crystal	symmetry	theory	energy of formation [eV/atom]	expt.
gallium phosphide	-	PBE+D3(BJ)	-0.39	formation enthalpy -100 kJ/mol (298 K, thermochemical tables)
CdZn3Se3Te	Cm	DFT (PBEsol)	-0.53	-